DFT results

| Compound | Symmetry | Functional | Result | experiment |
|---|---|---|---|---|
| InBNP | P3m1 | DFT (r2SCAN) | shear modulus (Hill average) 79.65 GPa; Young's modulus (Hill average) 200.2 GPa; elastic constant C11 255.5 GPa; elastic constant C12 68.54 GPa; elastic constant C13 55.51 GPa; elastic constant C33 378.4 GPa | - |
| B2 MnZn | Pm-3m | DFT-PBE | lattice constant a 3.025 Å; density 7.215 g/cm³; mean distance to the nearest neighbour 2.620 Å; shortest distance from Zn to its first shell of neighbours 2.620 Å; longest distance from Zn to its first shell of neighbours 2.620 Å | a = 3.07 Å (diffraction) |
| SnZrS₂Se₂ | P3m1 | PBE+D3(BJ) | hole mass (harmonic mean over directions) 0.333 m_e | - |
| CuIr₃WTa | R3m | MACE-MPA-0 (machine-learned potential) | formation energy 0.01 eV per atom | - |